DFT results

At the PBEsol level, MgSiSb2 (Pna21) shows a cell volume per atom of 29.9 Å³/atom.
According to vdW-DF, alpha-AgAlO₂ (at 6 GPa) has a cell volume per atom of 11.4 Å³/atom. As measured, AgAlO2 (P63/mmc) at ambient pressure has a volume of 11.09 Å³/atom (diffraction).
At the r2SCAN level, Si4C3Ge (I-42m) (+0.5% uniaxial strain along [110]) (remark: without LO-TO splitting) shows a highest-frequency Γ mode without LO–TO splitting of 730 cm-1.
At the Stillinger-Weber (force field) level, Cd5ZnSe3STe2 (Cm) shows a G_Hill of 28.74 GPa, an E_Hill of 73.21 GPa, an ω_max(Γ) of the simulation cell of 350.9 cm-1, an excess enthalpy over a mechanical mixture of Cm Cd₅ZnSe₄Te₂ and Cm Cd₅ZnS₄Te₂ of 1.437 meV per atom, a Poisson's ratio from the Hill-averaged bulk and shear moduli of 0.274 and a polycrystalline P-wave velocity of 4.047 km s⁻¹.
According to PBEsol, CaInO₆I (P312, No. 149) has a softest optical mode frequency at q = 0 (negative if unstable) of 93.28 cm-1, a mean high-frequency relative permittivity of 3.628, a directionally averaged long-wavelength refractive index of 1.905 and an optical birefringence (extraordinary minus ordinary) of -0.172.
According to LDA+U, RuIrO₄ (Cmmm, No. 65) has a density of electronic states g(E) within roughly 0.4 eV on either side of the Fermi level of 0.516 states/eV per atom.
At the PBEsol level, Li₂CdSnS₄ (I4̄2m, No. 121) (-3% biaxial strain in the (001) plane) shows a calculated energy gap of 1.89 eV. Experimentally, unstrained Li2CdSnS4 (orthorhombic, Pmn21) has a band gap of 3.26 eV.
According to MS2, Zn₅Se₂Te₃ (I4̄m2, No. 119) has a ΔE_f of -0.49 eV atom⁻¹.
According to r2SCAN, BaCaGe₂O₆ (Fm3̄m, No. 225) (on the lattice of BaSrGe2O6) has a softest optical mode frequency at q = 0 (negative if unstable) of -141.5 cm-1.
According to r2SCAN+D3(BJ)-ATM, In₄GaN₅ (Immm, No. 71) has a ΔE_f of 0.01 eV atom⁻¹.
According to PBEsol, ScVO4 (P2/c) (at 3 GPa) has a static dielectric constant ε_0 of 29.3.
At the revM06 level, Ca₂MgSe₃ (Immm, No. 71) shows a strong-absorption onset (α = 10 μm⁻¹) of 5.648 eV, a reflectance R at λ = 589 nm of 13.88 %, a n at 589 nm of 2.187, an extinction coefficient k at 589 nm of 0.000, a n at 193 nm of 3.084 and an extinction coefficient k at 193 nm of 1.422.